Simulation summary

Formula, Symmetry, System, Theory, Remark, Result, measured
SnFeNiMgSe4, Pmma, -, r2SCAN+rVV10, -, calculated energy band gap 0.0 eV, -
Hf2Ga2N, P-3m1, -, r²SCAN, -, atomic volume 16 Å³ per atom, -
Ti4Mn6AlGe, Amm2, -, r²SCAN, -, magnetic moment per atom 0.2 μ_B/atom, -
Al3OF7, Cmcm, -, r²SCAN, -, magnetic moment per atom 0.0 μ_B/atom, -
NiLiN, Pmc21, -, r²SCAN, -, shear modulus μ 33 GPa; Young's modulus (Y) 86 GPa, -
BeAlON, P63mc, -, r²SCAN, -, formation energy -2.2 eV atom⁻¹, -
Cd2AsSe4F, P-3m1, -, r2SCAN+rVV10, -, magnetic moment per atom 0.0 μ_B/atom, -
Al5Co8Mo2Hf5, I4/mmm, -, r²SCAN, -, shear modulus μ 93 GPa; Young's modulus (Y) 235 GPa, -
Mg3SnO5, Cmcm, -, r²SCAN, -, formation energy -2.5 eV atom⁻¹, -
orthorhombic CoSe2, Pnnm, "double counting: fixed, bands: r2scan, kelvin: 600", "r2SCAN+DMFT at 600 K with a fixed double counting, paramagnetic", -, DMFT spectral gap in the paramagnetic state 0.0 eV; maximum single-axis long-lived local moment of the paramagnetic phase from DMFT 0.71 μ_B; largest instantaneous local magnetic moment along one axis from DMFT 1.48 μ_B, "CoSe2 (Pa-3): band gap = 0 eV (a metal, no gap)"
Mo2SnBa2N4, P-1, -, r²SCAN, -, magnetic moment per atom 0.0 μ_B/atom, -
V2Sc5MgLiN8, P3m1, -, GGA-PBEsol, -, formation energy -1.6 eV atom⁻¹, -
MgCoNi, Imma, (103) surface, r²SCAN, -, specific surface energy 1.9 J m-2, -
Y2Ca2O5, P21/m, -, r²SCAN, -, magnetic moment per atom 0.0 μ_B/atom, -
TiAgO2, C2/m, -, r2SCAN+U, the magnetic order is undecided, magnetic moment per atom 0.0 μ_B/atom, -
(0001) GaLi2Ge surface, P-3m1, -, GGA-PBEsol, -, specific surface energy 0.4 J m-2, -